AlB<sub>2</sub>N<sub>2</sub>P [P3m1], -1.5% biaxial strain in the (0001) plane | PBE0 | calculated minimum vertical band gap 3.155 eV
cubic CdTe | DFT-LDA | calculated minimum vertical band gap 0.643 eV [experimental value: band gap 1.56 eV (zincblende, 300 K)]
CsSbF6 [R-3] | r²SCAN | calculated minimum vertical band gap 6.195 eV
InGaN<sub>2</sub> [P3m1] | HSE03 | calculated minimum vertical band gap 1.223 eV [experimental value: In0.5Ga0.5N (alloy, wurtzite, P63mc): band gap 1.75 eV (film, 295 K, optical absorption)]
MgGeO<sub>2</sub> [R-3m] | HSE06@PBE | calculated minimum vertical band gap 2.544 eV
MgO [Fm-3m] | DFT-LDA | calculated minimum vertical band gap 4.668 eV [experimental value: band gap 7.8 eV (rock-salt, approximate)]
GaBNP [P3m1], +1.5% biaxial strain in the (0001) plane | GGA-PBEsol | calculated minimum vertical band gap 0.378 eV
InAlP2 [P3m1], on the lattice of GaAlP2 | DFT-LDA | calculated minimum vertical band gap 1.926 eV [experimental value: In0.5Al0.5P (zincblende random alloy, F-43m): smallest direct gap 2.6 eV (film, low-temperature optical absorption)]